rhombohedral Au₃Ba (space group R-3m, rhombohedral) | GGA-PBEsol | resistivity–mean free path product in the basal plane: 15.13 10⁻¹⁶ Ω m² | ρ0λ along c: 85.98 10⁻¹⁶ Ω m² | Poisson's ratio νH in the Hill approximation: 0.349 | isotropic aggregate VP: 2.724 km/s | polycrystalline shear wave velocity: 1.311 km/s | Debye temperature (elastic): 149.3 K
trigonal Br₆Cs₂Pu (space group P-3m1, trigonal) | PBEsol+U | magnetic moment per atom: 0.44 μB/atom
rhombohedral Cd₂S₇Zn₅ (space group R3m, rhombohedral) | r²SCAN | atomic volume: 21.1 Å^3/atom
BaK2HfSe3S (space group P1) | MACE-MPA-0 (machine-learned potential) (remark: without LO-TO splitting) | highest-frequency Γ mode without LO–TO splitting: 342 cm^-1
tetragonal diindium pentatelluride (In₂Te₅) (space group I4/m, tetragonal) | GGA-PBEsol | formation energy per atom: -0.20 eV per atom; vs lab value: In2Te5 (phase not stated): formation enthalpy = -175.3 kJ/mol, or -0.2596 eV/atom (298.15 K)
tetragonal zirconium orthogermanate (ZrGeO₄) (space group I4₁/a, tetragonal), -1.6% biaxial strain in the (100) plane | PET-OMAD-S (machine-learned potential) (remark: without LO-TO splitting) | highest-frequency Γ mode without LO–TO splitting: 778 cm^-1; vs lab value: unstrained ZrGeO4 (I41/a): highest zone-centre phonon = 802 cm⁻¹ (powder, Raman spectroscopy)
trigonal AlIn₂NSb₂ (space group P3m1, trigonal) | PET-OMat-S (machine-learned potential) | atomic volume: 26.7 Å^3/atom
orthorhombic Al₃As₆Ga₅Sb₂ (space group Amm2, orthorhombic) | M06-SX | calculated Eg: 1.27 eV
orthorhombic SeSn₂Te (space group Pmm2, orthorhombic) | r²SCAN | a-axis length: 4.354 Å | b-axis length: 6.208 Å | c: 4.526 Å | ρ: 6.027 g cm⁻³ | mean nearest-neighbour (NN) spacing: 2.944 Å | average distance from Sn to its 6 nearest neighbors: 3.138 Å
WB2 (space group R-3m) | r²SCAN | lowest optical-branch frequency at the BZ center (negative for an imaginary mode): 139.1 cm^-1
Sn4GeTe5 (space group I4), +3.38% shear strain between [100] and [001] | PET-OMat-S (machine-learned potential) | lowest optical-branch frequency at the BZ center (negative for an imaginary mode): 39.18 cm^-1
hexagonal AuLaSn (space group P6₃mc, hexagonal) | HSE (remark: without LO-TO splitting) | highest-frequency Γ mode without LO–TO splitting: 155 cm^-1
monoclinic CdCu₂PbS₂Se₂ (space group C2, monoclinic) | PET-MAD-S 1.6 (machine-learned potential) | atomic volume: 23.7 Å^3/atom
tetragonal C₄GeSi₄Sn (space group I-4, tetragonal) | PET-OMAD-S (machine-learned potential) | elastic tensor component C44: 148.0 GPa | Poisson's ratio νH in the Hill approximation: 0.204 | theoretical Vickers hardness (Hv, empirical model): 17.61 GPa | isotropic aggregate VP: 8.379 km/s | polycrystalline shear wave velocity: 5.106 km/s | Debye temperature (elastic): 713.1 K
rhombohedral BiGe₂S₅Sb (space group R3m, rhombohedral) | r²SCAN+rVV10 | ρ: 5.018 g cm⁻³ | mean nearest-neighbour (NN) spacing: 2.622 Å | a-axis length: 3.842 Å | c: 49.42 Å | average first-shell bond length around the S site: 2.762 Å
hexagonal AlNi₂Y (space group P6₃/mmc, hexagonal), on the lattice of ScNi2Al | HSEsol | density of states within about 0.2 eV of the Fermi energy: 0.415 states/eV per atom
cubic dilithium oxide (Li₂O) (space group Fm-3m, cubic), +4.5% shear strain between [001] and [110] | DSH | calculated Eg: 8.93 eV; vs lab value: unstrained Li2O (Fm-3m): band gap = 8.0 eV (single crystal)
hexagonal Co₂ILa₂ (space group P-6m2, hexagonal) | SCAN | density of states within about 0.2 eV of the Fermi energy: 0.714 states/eV per atom
orthorhombic AlN₂Sc (space group Cmmm, orthorhombic) | GGA-PBEsol | atomic volume: 9.9 Å^3/atom
cubic N₂RbV (space group Fd-3m, cubic) | PBEsol+SOC | isotropic aggregate VP: 6.391 km/s | polycrystalline shear wave velocity: 3.072 km/s | Debye temperature (elastic): 396.8 K
monoclinic BiInS₃ (space group P2₁/m, monoclinic) | DD-RSH-CAM | calculated Eg: 2.11 eV; vs lab value: BiInS3 (Pnma): band gap = 1.3 eV (film, 500 nm, optical absorption)
SrYGa4 (space group I-4m2) | r²SCAN+SOC | formation energy per atom: -0.63 eV per atom
Cs2HgPo2 (space group C2/m), +1% uniaxial strain along [001] | GGA-PBEsol | distance from polonium to the furthest atom in its first coordination sphere: 2.716 Å | average Poisson strain: -0.499 %
orthorhombic Ge₃SiSn₂ (space group Imm2, orthorhombic) | SevenNet-l3i5 (machine-learned potential) (remark: without LO-TO splitting) | highest-frequency Γ mode without LO–TO splitting: 317 cm^-1
rhombohedral As₂Ga₇P₂Sb₃ (space group R3m, rhombohedral) | r²SCAN+D3(BJ)-ATM | atomic volume: 24.3 Å^3/atom
rhombohedral Pb₇S₃Se₄ (space group R3m, rhombohedral) | GGA-PBEsol (remark: without LO-TO splitting) | highest-frequency Γ mode without LO–TO splitting: 223 cm^-1
orthorhombic dimagnesium silicate (Mg₂SiO₄) (space group Cmc2₁, orthorhombic), at 5 GPa | GGA-PBEsol (remark: without LO-TO splitting) | highest-frequency Γ mode without LO–TO splitting: 897 cm^-1; vs lab value: Mg2SiO4 (Fd-3m) at ambient pressure: highest zone-centre phonon = 834 cm⁻¹ (Raman)
plattnerite (plumbic oxide) | r²SCAN | ρ: 9.335 g cm⁻³ | mean nearest-neighbour (NN) spacing: 2.170 Å | a-axis length: 4.994 Å | c: 3.413 Å | ⟨dNN⟩ (Pb site, 6-fold coordination): 2.178 Å; vs lab value: density = 9.375 g/cm³ (plattnerite, given as specific gravity), a = 4.946, c = 3.379 Å (rutile)
MoCu3Zn2 (space group P4/mmm) | GGA-PBEsol | bulk modulus B: 164 GPa
orthorhombic HfO₄Sn (space group Cmmm, orthorhombic), +0.5% biaxial strain in the (001) plane | SevenNet-0 (machine-learned potential) | atomic volume: 12.7 Å^3/atom
rhombohedral KSSeY (space group R3m, rhombohedral) | GGA-PBEsol | formation energy per atom: -1.86 eV per atom
trigonal PtS₆SnZr (space group P3m1, trigonal) | optPBE-vdW (remark: without LO-TO splitting) | highest-frequency Γ mode without LO–TO splitting: 346 cm^-1